According to hybrid DFT (HSE06), interstitial H in amorphous TiO2 (mean over sites) (remark: this method missed its lab check; a learned potential made the glass; only 1 of 12 sites gave a value) has a vertical charge transition level above the VBM, charge -1 to 0 of 0.32 eV and a vertical charge transition level below the CBM, charge -1 to 0 of 3.95 eV. At the DFT (r2SCAN) level, Mn₂Ni₂IrPtAl₂ (P4̄m2, No. 115) shows an abs(C_Q) for Ir of 13.0 MHz, a highest ν_NQR(Ir) of 6.51 MHz, a principal EFG component V_zz at the Pt site of 1.49 ×10²¹ V/m² and a (V_xx − V_yy)/V_zz at the Pt site of 0.00. At the r2SCAN with spin–orbit coupling level, Co₃Ge (P6₃/mmc, No. 194) shows a magnetic anisotropy constant K of -3.23 MJ/m³ and a magnetic anisotropy energy (MAE) of -0.30 meV per magnetic atom. According to hybrid DFT (HSE06), nitrogen replacing sulfur (N_{S}) in CuHg₂InS₄ (Pmn2₁, No. 31) (2a (0, 0.16, 0.65)) has a transition level ε(−1/0) measured from the VBM of 0.24 eV and a transition level ε(−1/0) measured down from the CBM of 0.48 eV. According to DFT (r2SCAN), amorphous Sr0.6Sc0.4O1.2 on 4H-SiC (remark: a learned potential made the glass) has a dielectric film density of 4.047 g cm⁻³ and an optical dielectric constant of the insulator of 3.456. At the DFT (r2SCAN) level, Mg3Si9B36C (R3m) (at 300 K) shows a phonon frequency at 50% of cumulative κ_lat (grain size 100 nm) of 274 cm-1. At the HSE06 with spin–orbit coupling level, Ba₃BiN (P6₃/mmc, No. 194) shows an intrinsic Seebeck coefficient at 600 K of 235 μV/K and an intrinsic Seebeck coefficient at 900 K of 143 μV/K. According to r2SCAN+rVV10, Na₂MgUSe₄ (P2/m, No. 10) has a distance to the convex hull of 16 meV/atom. According to r2SCAN with spin–orbit coupling, holes in CaSnS₂ (P2₁/m, No. 11) (remark: The undoped crystal's own electrons and holes change the coefficient by 10 μV/K or more up to 10¹⁸ per cm³ at 900 K, and the second set's often at heavier doping and lower temperature too. Those values hang on the gap, and on giving electrons and holes the same relaxation time. r2SCAN usually makes a gap too narrow. HSE06 gives these bands a gap of 0.81 eV) has a max. power factor/τ (Seebeck magnitude ≥ 100 μV/K, T = 900 K) of 33 ×10¹⁰ W/(m K² s). At the r2SCAN+rVV10 level, melt-quenched amorphous B₀.₆N₀.₄ (mass density 2.316 g cm⁻³) (remark: a learned potential made the glass; the Young's modulus, mean coordination and mean bond length missed their lab checks) shows a pressure (−Tr(σ)/3) of -0.512 GPa. According to r2SCAN with spin–orbit coupling, huntite-type GAB has a Gd orbital moment for magnetization along the c axis of 0.014 μB and a m_orb(Gd) for M ∥ a of 0.015 μB. According to HSE06 with spin–orbit coupling, holes in Ga₄Se₃S (P6₃mc, No. 186) has a thermopower at 600 K for a doping level of 1e+21 cm⁻³ of 31 μV/K. At the DFT (r2SCAN) level, Cr₃Ni₁₃ (Amm2, No. 38) shows a density of states at the Fermi level of 1.10 per eV per atom. At the DFT (r2SCAN) level, the neutral nickel vacancy (V_{Ni}) in TaNiRuIr (Pmmm, No. 47) (μ_Ni at the Ni-rich limit) (remark: ends as Ru on Ni's site, 4.7 Å from a vacancy of Ru) shows a ΔE_f of 2.17 eV. According to r2SCAN+U, CoRhTaO₆ (P4₂nm, No. 102) has a distance to the convex hull of 78 meV/atom, a DOS at the Fermi level of 0.06 per eV per atom, a band-structure Sommerfeld coefficient γ_band of 1.35 mJ/(mol K²), a ρ of 7.84 g cm⁻³ and an E_form (SOC) of -1.857 eV/atom. According to r2SCAN with HSE06 band edges, aluminum replacing titanium (Al_{Ti}) in Ga₄TiO₈ (C2/m, No. 12) (under the most favorable growth conditions for the defect) (remark: further charges may be stable) has an E_form (E_F at midgap) of 0.74 eV. At the r2SCAN with HSE06 band edges level, Cl on O's site in Tm2Ti2O7 (Fd-3m) (site 48f at 0.42 0.12 0.12, in the growth that favours it most) (remark: further charges may be stable) shows an E_form (E_F at midgap) of 1.06 eV. According to r2SCAN with spin–orbit coupling, electrons in stage-1 rubidium graphite (remark: The undoped crystal's own electrons and holes change the coefficient by 10 μV/K or more up to 10²⁰ per cm³ at 300 K, up to 10²⁰ at 600 K and up to 10²¹ at 900 K, and the second set's often at heavier doping and lower temperature too. Those values hang on the overlap, and on giving electrons and holes the same relaxation time. r2SCAN can close a real gap. HSE06 gives these bands no gap) has a thermopower at 300 K for a doping level of 1e+18 cm⁻³ of -7 μV/K and a thermopower at 300 K for a doping level of 1e+19 cm⁻³ of -7 μV/K. At the HSE06 with spin–orbit coupling level, holes in lutetium scandate (P6₃/mmc, No. 194) shows a thermopower at 600 K for a doping level of 1e+18 cm⁻³ of 729 μV/K, a thermopower at 600 K for a doping level of 1e+19 cm⁻³ of 531 μV/K, a thermopower at 600 K for a doping level of 1e+20 cm⁻³ of 336 μV/K and a thermopower at 600 K for a doping level of 1e+21 cm⁻³ of 164 μV/K. At the r2SCAN with spin–orbit coupling level, Fe₄Pd₄Pt (I4/mmm, No. 139) shows a Fe orbital moment for magnetization along the c axis of 0.066 μB, a Pd orbital moment for magnetization along the c axis of 0.032 μB, a Pt orbital moment for magnetization along the c axis of 0.111 μB, a m_orb(Fe) for M ∥ a of 0.067 μB, a m_orb(Pd) for M ∥ a of 0.028 μB and a m_orb(Pt) for M ∥ a of 0.128 μB. At the DFT (r2SCAN) level, Ti₃IrAl₂N (Fd3̄m, No. 227) shows an abs(C_Q) for Ir of 149 MHz and a highest ν_NQR(Ir) of 74.3 MHz. At the r2SCAN with spin–orbit coupling level, V₂Ni₆Ru (C2/m, No. 12) shows a vanadium orbital moment m_orb for the [−0.07 0 1] spin direction of -0.006 μB, a ruthenium orbital moment m_orb for the [−0.07 0 1] spin direction of 0.020 μB and a Ru orbital moment for magnetization along the b axis of 0.016 μB. At the DFT (r2SCAN) level, Pd₃Cu₆Au (P2₁/m, No. 11) shows a principal EFG component V_zz at the Au site of 3.31 ×10²¹ V/m², a (V_xx − V_yy)/V_zz at the Au site of 0.20, an abs(C_Q) for Au of 43.8 MHz and a highest ν_NQR(Au) of 22.0 MHz. According to r2SCAN+rVV10 with HSE06 band edges, tellurium replacing bromine (Te_{Br}) in CsNb₄Br₁₁ (Pmma, No. 51) (on the 4j site with fractional coordinates 0.09, 0.5, 0.22) has a transition level ε(−1/0) measured down from the CBM of 0.25 eV. At the DFT (r2SCAN) level, the 193Ir Mössbauer spectrum of CaIrPdSi₂ (I4̄m2, No. 119) shows a quadrupole splitting (QS) at the Ir site of -1.56 mm/s, a principal EFG component V_zz at the Ir site of -10.1 ×10²¹ V/m² and a (V_xx − V_yy)/V_zz at the Ir site of 0.00. According to DFT (r2SCAN), CrRhPt (I4mm, No. 107) has a principal EFG component V_zz at the Pt site of 9.38 ×10²¹ V/m² and a (V_xx − V_yy)/V_zz at the Pt site of 0.16. At the DFT (r2SCAN) level, Au₂ZnGa₂ (P6₃/mmc, No. 194) shows a principal EFG component V_zz at the Au site of -23.6 ×10²¹ V/m², a (V_xx − V_yy)/V_zz at the Au site of 0.00, an abs(C_Q) for Au of 313 MHz and a highest ν_NQR(Au) of 156 MHz. At the r2SCAN+rVV10 level, Ta₂CSeS (P3m1, No. 156) shows an elastic constant C14 of 0.2 GPa. At the hybrid DFT (HSE06) level, phosphorus replacing sulfur (P_{S}) in chalcopyrite silver aluminium sulfide shows a transition level ε(0/+1) measured from the VBM of 0.22 eV. According to HSE06 with spin–orbit coupling, tungsten digermanide (Pnma, No. 62) has an undoped thermopower at 300 K with ∇T along c of -6 μV/K. According to DFT (r2SCAN), Ba₄Ru₃O₁₀ (Cmce, No. 64) has a Néel temperature of 30 K, a molecular-field ordering temperature of 185 K and a Curie–Weiss temperature of -97 K. Measurements on it find a Néel temperature of 105 K (roughly). According to DFT (r2SCAN), Sm2RuGe2 (C2/m) has a formation energy from the elements of -0.84 eV/atom.